Simulation summary

crystal  symmetry  system  functional  E_vac − E_VBM [eV]  expt.
InAlN2  P3m1  (11-20) surface, 8.3 Å film  r2SCAN meta-GGA  5.44  -
MoReS2Te2(110) surface  Imm2, orthorhombic  thickness t = 10.0 Å  r2SCAN+rVV10  4.77  -
CaTe  -  (110) film, about 9 Å thick, with Mg for the outermost Ca  DFT (PBE)  5.07  -
tungsten disulfide  P63/mmc, hexagonal  nanosheet, 3-layer slab  DFT-LDA  5.36  WS2 (R3m): ionisation energy = 5.74 eV (film, 1 layer)
tetragonal STO(100) surface  I4/mcm, tetragonal  thickness t = 5.6 Å  r2SCAN+D3(BJ)-ATM  5.70  SrTiO3 (cubic perovskite, Pm-3m): ionisation energy = 7.5 eV ((001) face, photoelectron spectroscopy)
In2PSb  R3m  (11-20) surface, 6.6 Å film  DFT (PBE)  4.83  -
SnGeN2  Ima2  (010) surface, 3.8 Å film  HSE06+D3(BJ)  5.43  -
GeSi3C3Sn(11-20) surface  R3m, rhombohedral  thickness t = 6.7 Å  DFT (PBE)  4.43  -